Computed values

Ni2B in I4/mcm, at 1.5 GPa / MS-PBEl / volume: 9 Å³/atom; vs experiment: Ni2B (I4/mcm) at ambient pressure: volume = 8.82 Å³/atom (diffraction)
tetragonal WO<sub>3</sub> in P-42<sub>1</sub>m, under biaxial strain of +1.5% in the (001) plane, other dimensions fixed / MACE-MPA-0 (machine-learned potential) / lowest optical phonon at the zone centre (negative if imaginary): 47.02 cm⁻¹
tetragonal Ba<sub>2</sub>MnZn<sub>2</sub>P<sub>2</sub>O<sub>2</sub> in I4/mmm / PET-OMat-S (machine-learned potential) / shear modulus (Hill average): 38.06 GPa / Young's modulus (Hill average): 93.92 GPa / elastic constant C11: 121.1 GPa / elastic constant C12: 51.82 GPa / elastic constant C13: 33.77 GPa / elastic constant C33: 72.63 GPa
tetragonal YGaSi<sub>2</sub> in P4/mmm / r²SCAN+rVV10 / density of states within about 0.2 eV of the Fermi level: 0.359 states/eV per atom
GaAl6BN8 in P-4m2 / DFT-PBEsol / shear modulus (Hill average): 128.9 GPa / Young's modulus (Hill average): 321.8 GPa / elastic constant C11: 427.5 GPa / elastic constant C12: 52.52 GPa / elastic constant C13: 162.9 GPa
monoclinic ScSb<sub>3</sub>SeTe<sub>5</sub> in Pm / rVV10 / mean electron effective mass: 0.22 m_e
rhombohedral Zr<sub>2</sub>CAs in R3m, keeping the Ti<sub>2</sub>CAs lattice / mBEEF / density of states within about 0.2 eV of the Fermi level: 0.509 states/eV per atom / mean Fermi velocity: 4.721 10⁵ m/s
monoclinic SrH<sub>4</sub>O<sub>2</sub>Cl<sub>2</sub> in C2/m / DFT (LDA) / static dielectric constant: 5
triclinic VCr<sub>3</sub>Se<sub>5</sub>S in P1 / PBEsol+DMFT / calculated band gap: 0.2 eV
rhombohedral Pb<sub>3</sub>Mg<sub>2</sub>S<sub>3</sub>Se<sub>2</sub> in R3m / PET-MAD-S 1.6 (machine-learned potential) / lowest optical phonon at the zone centre (negative if imaginary): 33.78 cm⁻¹
SrAgSi in I-4m2 / r²SCAN+D3(BJ) / formation energy: -0.4 eV/atom
orthorhombic SrCaBr<sub>4</sub> in Cmmm / ωB97X / calculated band gap: 9.9 eV
monoclinic Sn<sub>2</sub>HfTe<sub>6</sub> in C2/m, keeping the Sn<sub>2</sub>TiTe<sub>6</sub> lattice / rev-vdW-DF2 / density of states within about 0.2 eV of the Fermi level: 0.665 states/eV per atom
hexagonal NbPdGe in P-62m / MACE-MPA-0 (machine-learned potential) / volume: 16 Å³/atom
monoclinic InSbS<sub>4</sub> in P2/m, -1.5% [010] uniaxial strain, lateral dimensions fixed / r²SCAN0 / calculated band gap: 2.0 eV
tetragonal Ag<sub>2</sub>HgGeTe<sub>4</sub> in I-4, under biaxial strain of +1.5% in the (001) plane, other dimensions fixed / DFT-PBEsol / energy relative to the unstrained cell: 4.172 meV/atom / mean in-plane stress, positive in tension: 1.379 GPa
tetragonal lanthanum cobalt gallium antimonide La₂CoGaSb in P4/mmm / hybrid DFT (HSE06) (remark: doubtful: it includes the strain energy of another functional's geometry) / formation energy: -0.7 eV/atom
rhombohedral Y<sub>3</sub>ScO<sub>6</sub> in R-3, uniaxially strained by +2% along [11-20] / HISS / calculated band gap: 7.0 eV
rhombohedral CsAlC<sub>2</sub>O<sub>6</sub> in R-3 / mTASK (remark: doubtful) / hole mass (harmonic mean over directions): 5.233 m_e
tetragonal LaTiPd<sub>2</sub> in P4/mmm / DFT-PBEsol / bulk modulus: 111 GPa
trigonal TiTa<sub>2</sub>Mo<sub>6</sub> in P-31m / DFT-PBEsol / lowest optical phonon at the zone centre (negative if imaginary): 117.5 cm⁻¹ / resistivity from phonons at 300 K (in the basal plane): 7.848 μΩ cm / resistivity from phonons at 300 K (along c): 6.763 μΩ cm / electron-phonon coupling constant λ: 0.337 / electrons' mean free path at 300 K: 11.31 nm
monoclinic SrCa<sub>4</sub>CdTe<sub>6</sub> in C2/m / DFT (LDA) / calculated smallest direct gap: 1.244 eV
rhombohedral PdSnSe<sub>2</sub> in R-3m / DFT-PBEsol / phonon-limited resistivity at 300 K: 25 μΩ cm
monoclinic Ru<sub>2</sub>Co<sub>2</sub>Ni in P2/m, -3% (001) biaxial strain / CHGNet 0.3.0 (machine-learned potential) / lowest optical phonon at the zone centre (negative if imaginary): 47.15 cm⁻¹